Simulation summary

crystal & symmetry & system & functional & remark & computed minimum vertical band gap [eV] & lab value \\
\hline
SnGeSi₂O₈ & Pm & biaxial ε_∥ = -1%, (010) plane & GW (G0W0 from PBE) & - & 4.224 & - \\
thortveitite-type indium pyrosilicate & - & - & B3LYP & - & 4.739 & - \\
In₂Al₄P₃As₃ & Cm & - & SCAN & - & 2.023 & - \\
InGa2As3 & I-4m2 & +2.4% biaxial strain in the (001) plane, other dimensions held & DFT-r2SCAN & - & 0.200 & - \\
YScInN₃ & P3m1 & biaxial ε_∥ = -1.6%, (112̄0) plane & DFT-PBEsol & - & 1.985 & - \\
ordered Hf₀.₅Zr₀.₅O₂ & Cmmm & uniaxially strained by +3% along [100] & HSE06@PBE & - & 5.470 & - \\
zinc-blende ZnSe & F-43m & - & PBEsol0 & - & 2.707 & band gap = 2.8 eV (bulk) \\
AuGaF₄ & Cmmm & using the AuScF₄ cell parameters & r²SCAN+D3(BJ)-ATM & - & 0.829 & - \\
Ba2HfO4 & I4/mmm & -2% uniaxial strain along [001] & DFT-PBE & - & 3.589 & - \\
WMoSTe₃ & P3m1 & strained +3.6% in shear between [112̄0] and [0001] & DFT (LDA) & - & 0.651 & - \\
TiO2 & P42/nmc & on the lattice of HfO2 & GW (G0W0 from PBE) & - & 3.189 & unstrained TiO2 (anatase, I41/amd): smallest direct gap = 3.5 eV \\
NaBiZr₂O₆ & P4mm & using the NaBiTi₂O₆ cell parameters & DFT-r2SCAN & doubtful: it relaxed to a cell whose proportions differ from the given one's by over 8% & 3.846 & - \\
ScPb₂NbO₆ & Pmm2 & - & HSE03 & - & 3.281 & ScPb2NbO6 (alloy, Pm-3m): band gap = 3.2 eV (optical absorption edge) \\
NaCl-type barium monosulfide & - & - & DFT (LDA) & - & 2.171 & smallest direct gap = 3.94 eV (NaCl type, single crystal, 2 K, direct gap at X point) \\
t-hafnium dioxide & - & uniaxially strained by -1% along [001] & PBE0@PBE & - & 7.234 & unstrained HfO2 (phase not stated): smallest direct gap = 5.9 eV \\
ordered W₀.₅Mo₀.₅Te₂ & P6̄m2 & - & HSE06@PBE & - & 1.426 & - \\
ordered Si₀.₅Ge₀.₅ & P6̄m2 & +1.6% strain along [112̄0], no Poisson relaxation & HSEsol & - & 0.580 & - \\
B₄PN₃ & P4̄3m & - & DFT-r2SCAN & - & 2.142 & - \\
Ga2TeSe & P63mc & -1.5% biaxial strain in the (0001) plane & PBE0@PBE & - & 1.922 & GaTe0.5Se0.5 (alloy, monoclinic, C2/m): band gap = 1.8 eV (nanostructure, photoluminescence) \\
TlAlH₄ & C2/c & - & PW91 & - & 1.552 & - \\
HfSSe & - & sheet, -1.6% uniaxial strain along a shortest lattice vector & DFT-HSE06 & - & 1.255 & - \\
Al₅InN₆ & P31m & - & RPBE & - & 2.859 & - \\
ordered AlSe₀.₇₅S₀.₂₅ & P3m1 & biaxial ε_∥ = +1.5%, (0001) plane & PBE0@PBE & - & 3.381 & - \\
Mo₃S₄Se₂ & - & freestanding sheet, biaxially strained in plane by -1% & GFN1-xTB (tight binding) & - & 1.507 & - \\